Simulation summary

Task: estimate the DFT-PBEsol result for PtRh₂Ni₃Al₆ (space group Pmm2, #25).
Answer: volume per atom 12.7 Å³ per atom

Task: estimate the DFT-PBE result for Ba₂TiRuO₆ (space group Amm2, #38) (remark: doubtful).
Answer: net spin moment 0.07 μB per atom

Q: What does DFT (r2SCAN) give for nickel monoarsenide (space group F-43m, #216)?
A: The volume per atom is 18.0 Å³ per atom.
In experiments on NiAs (P63/mmc), the volume is 14.07 Å³/atom (diffraction).

Q: What does vdW-DF-cx give for titanium(IV) oxide(B) (space group C2/m, #12) (+0.75% uniaxial strain along [010]) (remark: doubtful)?
A: The hole effective mass mh* harmonically averaged over directions is 3.823 mₑ.
In experiments on unstrained TiO2 (anatase, I41/amd), the hole mass is 0.8 m_e.